## Ta$_{2}$VCo$_{20}$B$_{6}$ in Fm$\bar{3}$m, No. 225
r²SCAN results
crystal density: 9.61 g cm⁻³
energy above the lowest-energy combination of other phases: 35 meV/atom
E$_{coh}$: 5.47 eV per atom
density of states at the Fermi level: 0.88 per eV per atom

## Ti$_{5}$PS$_{4}$ in P$\bar{6}$m2, No. 187, spin-orbit: if heavy
r²SCAN results
minimum over directions of the phonon-limited resistivity ρ at 300 K (r2SCAN, with SOC correction if any): 42.37 micro-ohm cm
r2SCAN electrical resistivity anisotropy ratio (max/min, including any SOC correction): 10.94
phonon-limited resistivity at 77 K from the Ziman formula (r2SCAN, including any spin-orbit correction): 4.92 micro-ohm cm
r2SCAN phonon-limited temperature coefficient of resistivity α at 300 K with any correction for spin-orbit coupling: 0.410 % per K
r2SCAN Drude scattering time τ of electrons at 300 K, including any SOC correction: 17.0 fs
plasma frequency (r2SCAN, with any SOC correction): 2.17 eV

## Hf$_{5}$Al$_{3}$N in P6$_{3}$/mcm, No. 193, (10$\bar{1}$1) surface plane
r²SCAN results
surface energy σ: 2.1 J m⁻²

## alpha-Pb$_{3}$V$_{2}$O$_{8}$
r2SCAN+U results
crystal density: 7.10 g cm⁻³
energy above the lowest-energy combination of other phases: -4 meV/atom

## Th$_{3}$P$_{4}$ in I$\bar{4}$3d, No. 220
HSE06 with spin-orbit coupling where it matters, over all directions results
m$_{e}$*: 0.31 m_e

## ScBe$_{2}$C$_{2}$ in P$\bar{3}$m1, No. 164
optB86b-vdW results
crystal density: 3.19 g cm⁻³
energy above the lowest-energy combination of other phases: 96 meV/atom
density of states at the Fermi level: 0.37 per eV per atom

## Ag$_{2}$In$_{2}$TiS$_{4}$ in P4$_{2}$/mcm, No. 132
r2SCAN+rVV10 results
ΔH$_{f}$: -0.6 eV per atom

## Ba$_{2}$HgTaO$_{6}$ in Fm$\bar{3}$m, No. 225, (110) surface plane
r²SCAN results
surface energy σ: 0.8 J m⁻²

## LiGa6Si in Imm2, (011) surface
r2SCAN+rVV10 results
remark: may be polar
surface energy σ: 0.9 J m⁻²

## NbOI$_{2}$ in C2, No. 5
G0W0 with spin-orbit coupling results
calculated electronic band gap: 1.8 eV
experimental value: NbOI2 (C2): optical gap 1.74 eV (nanostructure, 100 nm, optical absorption)

## RaLaGaTiO6 in R3
r2SCANh results
calculated electronic band gap: 4.3 eV

## LuBO$_{3}$ in P$\bar{6}$2c, No. 190
PBE0 results
average volume per atom: 12 Å³/atom
experimental value: LuBO3 (R-3c): volume 11.31 Å³/atom (diffraction)